Computed values

DFT-PBEsol gives WRe7 (Pmmm) (+3% uniaxial strain along [100]) a unit-cell parameter a of 2.836 angstrom, a lattice constant b of 5.486 angstrom, a lattice constant c of 7.691 angstrom, a crystallographic density Dx of 20.64 g/cm^3, a mean nearest-neighbor separation of 2.721 angstrom and a shortest W–X distance (X in the first shell) of 2.743 angstrom.

PBE+U gives SrV4O10 (P-1, no. 2) a unit-cell parameter a of 6.290 angstrom, a lattice constant b of 7.476 angstrom and a lattice constant c of 9.060 angstrom.

DFT-PBE gives Fe2Co2N (P4/mmm, no. 123) (+0.8% biaxial strain in the (001) plane) a unit-cell parameter a of 3.817 angstrom, a lattice constant c of 3.666 angstrom, a crystallographic density Dx of 7.574 g/cm^3, a mean nearest-neighbor separation of 2.026 angstrom, a shortest N–X distance (X in the first shell) of 1.833 angstrom and a largest N–ligand distance in the first coordination shell of 1.908 angstrom.

DFT-r2SCAN gives Hf3TiO8 (I-42m, no. 121) (+1.2% uniaxial strain along [110]) a unit-cell parameter a of 4.994 angstrom, a lattice constant c of 10.36 angstrom, a crystallographic density Dx of 9.146 g/cm^3, a mean nearest-neighbor separation of 1.968 angstrom, a shortest O–X distance (X in the first shell) of 1.846 angstrom and a largest O–ligand distance in the first coordination shell of 2.222 angstrom.

DFT (LDA) gives TaNbN2 (P2/m, no. 10) (at 12 GPa) a unit-cell parameter a of 5.295 angstrom, a lattice constant b of 3.051 angstrom, a lattice constant c of 7.463 angstrom, a crystallographic density Dx of 12.47 g/cm^3, a mean nearest-neighbor separation of 2.134 angstrom and a shortest Nb–X distance (X in the first shell) of 2.156 angstrom.

DFT-PBE gives CdS (P63mc, no. 186) a unit-cell parameter a of 4.201 angstrom, a lattice constant c of 13.70 angstrom, a crystallographic density Dx of 4.585 g/cm^3, a mean nearest-neighbor separation of 2.570 angstrom, a shortest S–X distance (X in the first shell) of 2.569 angstrom and a largest S–ligand distance in the first coordination shell of 2.573 angstrom. Experimentally, CdS (hexagonal, P63mc) has a density of 4.82 g/cm³ (298 K).

DFT-PBEsol gives Na2Zn2CSe (P4mm, no. 99) (-1.2% uniaxial strain along [001]) a unit-cell parameter a of 3.831 angstrom, a crystallographic density Dx of 4.350 g/cm^3, a mean nearest-neighbor separation of 2.442 angstrom and an average lateral strain of 0.008 %.

DFT-PBE predicts that NaZnHF2 (Pmmm, no. 47) (at 5 GPa) has a unit-cell parameter a of 3.184 angstrom, a lattice constant b of 2.935 angstrom, a lattice constant c of 5.735 angstrom, a crystallographic density Dx of 3.947 g/cm^3, a mean nearest-neighbor separation of 2.007 angstrom and an avg. NN distance at the F site (2 neighbors) of 2.171 angstrom.

DFT-PBEsol predicts that CdMgAsCl (R3m) (at 1 GPa) has a unit-cell parameter a of 4.366 angstrom, a lattice constant c of 19.55 angstrom, a crystallographic density Dx of 3.813 g/cm^3, a mean nearest-neighbor separation of 2.522 angstrom and an avg. NN distance at the Mg site (3 neighbors) of 2.536 angstrom.

DFT-PBEsol gives isoferroplatinum (FePt3) (remark: not the ground state) a unit-cell parameter a of 3.855 angstrom, a crystallographic density Dx of 18.58 g/cm^3 and a mean nearest-neighbor separation of 2.726 angstrom. In the lab, it shows a = 3.88 Å (L1_2) and a density of 18.41 g/cm³ (isoferroplatinum, calculated from X-ray cell).

DFT-PBE predicts that orthorhombic perovskite KNbO3 has a unit-cell parameter a of 3.983 angstrom, a lattice constant b of 5.789 angstrom, a lattice constant c of 5.824 angstrom, a crystallographic density Dx of 4.451 g/cm^3, a mean nearest-neighbor separation of 2.076 angstrom and a shortest O–X distance (X in the first shell) of 1.871 angstrom. Experiment gives it a = 4.007 Å (perovskite, on the paper's own axes) and a density of 4.621 g/cm³ (orthorhombic, single crystal).

DFT-PBEsol gives Ag3AsSe3 (R3c) (+0.75% biaxial strain in the (0001) plane) a unit-cell parameter a of 11.42 angstrom, a lattice constant c of 8.278 angstrom, a crystallographic density Dx of 6.769 g/cm^3, a mean nearest-neighbor separation of 2.499 angstrom, a shortest As–X distance (X in the first shell) of 2.456 angstrom and a largest As–ligand distance in the first coordination shell of 2.456 angstrom. As measured, unstrained Ag3AsSe3 (R3c) has a = 11.299, c = 8.759 Å (diffraction).

DFT-PBE gives BaCrSb2 (I4/mmm) (at 4 GPa) a unit-cell parameter a of 4.286 angstrom, a lattice constant c of 24.23 angstrom, a crystallographic density Dx of 6.459 g/cm^3, a mean nearest-neighbor separation of 2.968 angstrom, a shortest Sb–X distance (X in the first shell) of 2.703 angstrom and a largest Sb–ligand distance in the first coordination shell of 3.030 angstrom.

DFT-PBEsol predicts that enargite-type Cu3PS4 has a unit-cell parameter a of 7.163 angstrom, a lattice constant b of 6.238 angstrom, a lattice constant c of 5.990 angstrom, a crystallographic density Dx of 4.341 g/cm^3 and a mean nearest-neighbor separation of 2.151 angstrom. Experimentally, it has a = 7.282, b = 6.339, c = 6.075 Å (diffraction, on the paper's own axes).

DFT-PBE gives Zr2As3Se (P4mm, no. 99) a unit-cell parameter a of 3.814 angstrom, a lattice constant c of 8.131 angstrom, a crystallographic density Dx of 6.827 g/cm^3 and a mean nearest-neighbor separation of 2.799 angstrom.

DFT-PBEsol predicts that La2AuAgSb4 (P-4m2, no. 115) has a unit-cell parameter a of 4.395 angstrom, a lattice constant c of 10.51 angstrom, a crystallographic density Dx of 8.751 g/cm^3 and a mean nearest-neighbor separation of 3.005 angstrom.

DFT (LDA) predicts that Al3P2As (Imm2, no. 44) (+2.4% biaxial strain in the (001) plane) has a unit-cell parameter a of 3.990 angstrom, a lattice constant b of 11.96 angstrom, a lattice constant c of 5.365 angstrom, a crystallographic density Dx of 2.824 g/cm^3, a mean nearest-neighbor separation of 2.386 angstrom and a shortest P–X distance (X in the first shell) of 2.374 angstrom.

DFT-PBEsol predicts that CeO (R3m, no. 160) (at 6 GPa) (remark: not the ground state) has a unit-cell parameter a of 3.761 angstrom, a lattice constant c of 18.20 angstrom, a crystallographic density Dx of 6.977 g/cm^3, a mean nearest-neighbor separation of 2.264 angstrom, a shortest Ce–X distance (X in the first shell) of 2.210 angstrom and a largest Ce–ligand distance in the first coordination shell of 2.470 angstrom. When CeO (Fm-3m) at ambient pressure is measured, the density is 7.9 g/cm³.

DFT (LDA) predicts that Cs2HgF4 (I4/mmm, no. 139) (-1.5% biaxial strain in the (001) plane) has a unit-cell parameter a of 4.469 angstrom, a lattice constant c of 14.21 angstrom, a crystallographic density Dx of 6.345 g/cm^3, a mean nearest-neighbor separation of 2.401 angstrom, a shortest Cs–X distance (X in the first shell) of 2.807 angstrom and a largest Cs–ligand distance in the first coordination shell of 3.166 angstrom. Experiment gives unstrained Cs2HgF4 (I4/mmm) a = 4.625 Å (single crystal, single-crystal diffraction).

DFT-PBE gives ZrOS (P213) a unit-cell parameter a of 5.749 angstrom, a crystallographic density Dx of 4.869 g/cm^3, a mean nearest-neighbor separation of 2.262 angstrom, a shortest O–X distance (X in the first shell) of 2.098 angstrom and a largest O–ligand distance in the first coordination shell of 2.098 angstrom. When it is measured, a = 5.696 Å and the density is 4.87 g/cm³ (cubic).

DFT-PBE predicts that CdZn4STe4 (Imm2, no. 44) has a unit-cell parameter a of 4.333 angstrom, a lattice constant b of 21.50 angstrom, a lattice constant c of 6.117 angstrom, a crystallographic density Dx of 5.340 g/cm^3 and a mean nearest-neighbor separation of 2.567 angstrom.

DFT-r2SCAN gives Cu3V2Sb4 (P63/mmc, no. 194) (-1.5% uniaxial strain along [1-100]) a unit-cell parameter a of 8.435 angstrom, a lattice constant c of 5.275 angstrom, a crystallographic density Dx of 7.888 g/cm^3, a mean nearest-neighbor separation of 2.618 angstrom, a shortest Cu–X distance (X in the first shell) of 2.637 angstrom and a largest Cu–ligand distance in the first coordination shell of 2.866 angstrom.

DFT-PBEsol predicts that RbKAl2F8 (Cmmm, no. 65) has a unit-cell parameter a of 7.191 angstrom, a lattice constant b of 7.191 angstrom, a lattice constant c of 6.240 angstrom, a crystallographic density Dx of 3.402 g/cm^3 and a mean nearest-neighbor separation of 1.979 angstrom.

DFT-PBEsol predicts that Ni3SeO6 (R3, no. 146) (remark: not the ground state) has a unit-cell parameter a of 4.972 angstrom, a lattice constant c of 13.42 angstrom, a crystallographic density Dx of 6.085 g/cm^3 and a mean nearest-neighbor separation of 1.909 angstrom.